HSE06+D3(BJ) run on SbS₂ [C2/m], -1% biaxial strain parallel to (001) finished: minimum optical phonon frequency ω_min at the Γ point (imaginary modes negative) = 50.13 cm⁻¹
r2SCAN+rVV10 run on ZnPb2I6 [C2/m] finished: minimum optical phonon frequency ω_min at the Γ point (imaginary modes negative) = -49.75 cm⁻¹
PET-MAD-S 1.6 (machine-learned potential) run on AgHg₂InS₄ [I-42m] finished: minimum optical phonon frequency ω_min at the Γ point (imaginary modes negative) = 18.10 cm⁻¹
HISS run on TiWCoCu [Pmmm] finished: minimum optical phonon frequency ω_min at the Γ point (imaginary modes negative) = 122.2 cm⁻¹
PET-OMAD-S (machine-learned potential) run on YB₂ (yttrium diboride) [I4/mmm] finished: minimum optical phonon frequency ω_min at the Γ point (imaginary modes negative) = 192.1 cm⁻¹
PBEsol run on Lu₃Ag₂Al [P-3m1] finished: minimum optical phonon frequency ω_min at the Γ point (imaginary modes negative) = 50.89 cm⁻¹, basal-plane resistivity due to electron-phonon scattering at 300 K = 38.09 micro-ohm cm, phonon contribution to the c-axis resistivity at 300 K = 56.20 micro-ohm cm, electron-phonon coupling parameter = 0.440, electronic mean free path ℓ at 300 K = 4.414 nm
r²SCAN run on BaIn₂ [Imma], +1.5% biaxial strain parallel to (001) finished: minimum optical phonon frequency ω_min at the Γ point (imaginary modes negative) = 58.81 cm⁻¹
PBEsol run on CuTlSSe [I212121] finished: minimum optical phonon frequency ω_min at the Γ point (imaginary modes negative) = 48.68 cm⁻¹
PBEsol run on In2Ga2PAs3 [R3m], +3% biaxial strain in the (10-10) plane, other dimensions held finished: minimum optical phonon frequency ω_min at the Γ point (imaginary modes negative) = 39.03 cm⁻¹
r²SCAN run on Ba₃In₂O₆ [I4/mmm] finished: minimum optical phonon frequency ω_min at the Γ point (imaginary modes negative) = 59.92 cm⁻¹, direction-averaged optical dielectric constant = 4.239, static refractive index n(0) averaged over directions = 2.059
PBEsol run on RbBa2O6At [R-3] finished: minimum optical phonon frequency ω_min at the Γ point (imaginary modes negative) = 70.61 cm⁻¹, direction-averaged optical dielectric constant = 3.856, static refractive index n(0) averaged over directions = 1.964, Δn (n_e − n_o) = -0.002
r²SCAN run on Mg₂Pd [I4/mmm], same cell size and shape as Ti₂Pd finished: minimum optical phonon frequency ω_min at the Γ point (imaginary modes negative) = 206.3 cm⁻¹, basal-plane resistivity due to electron-phonon scattering at 300 K = 3.748 micro-ohm cm, phonon contribution to the c-axis resistivity at 300 K = 4.505 micro-ohm cm, electron-phonon coupling parameter = 0.173, electronic mean free path ℓ at 300 K = 27.36 nm
PBEsol run on NiCuAl₂ [P-6m2] finished: minimum optical phonon frequency ω_min at the Γ point (imaginary modes negative) = 116.4 cm⁻¹, basal-plane resistivity due to electron-phonon scattering at 300 K = 11.43 micro-ohm cm, phonon contribution to the c-axis resistivity at 300 K = 5.290 micro-ohm cm, electron-phonon coupling parameter = 0.269, electronic mean free path ℓ at 300 K = 14.52 nm
PBEsol run on defect chalcopyrite CdIn2Te4 [I-4] finished: minimum optical phonon frequency ω_min at the Γ point (imaginary modes negative) = 45.20 cm⁻¹, mean κ_lat (T = 300 K) = 1.975 W/(m K), phonon thermal conductivity perpendicular to the c-axis at 300 K = 1.868 W/(m K), phonon thermal conductivity along the c-axis at 300 K = 2.187 W/(m K), κ_l,avg (300 K, no isotope scattering) = 1.995 W/(m K); vs experiment: thermal conductivity 1.2 W/(m K) (300 K)
r2SCAN+rVV10 run on BN (boron nitride) [Fmm2], applied [001]–[010] shear of +1.8% finished: minimum optical phonon frequency ω_min at the Γ point (imaginary modes negative) = 767.7 cm⁻¹
PET-OMat-S (machine-learned potential) run on ordered NbGe₀.₂₅Sn₀.₇₅ [P-43m] finished: minimum optical phonon frequency ω_min at the Γ point (imaginary modes negative) = -63.18 cm⁻¹